Computed values

| crystal | space group | case | theory | result | experimental value |
|---|---|---|---|---|---|
| perovskite YVO3 | No. 62 | - | HSEsol | theoretical band gap 2.5 eV | band gap 1.7 eV (perovskite, single crystal, RIXS at O K edge) |
| pyrophanite (MnTiO3) | No. 148 | start: HSE06 | DFT (HSE06) | band gap of the HSE06 run from which G0W0 starts 3.58 eV | - |
| cubic LiTl | No. 227 | - | Meep, on r2SCAN | contrast of the mask's dense lines 95.2 %; mask's difference in best focus between two pitches 20.5 nm | - |
| orthorhombic Y2Rh3Ga5 | No. 72 | - | DFT-r2SCAN | density 7.86 g/cm³; energy above competing phases -37 meV/atom; cohesive energy 4.75 eV/atom; states at Fermi level 0.37 per eV per atom | - |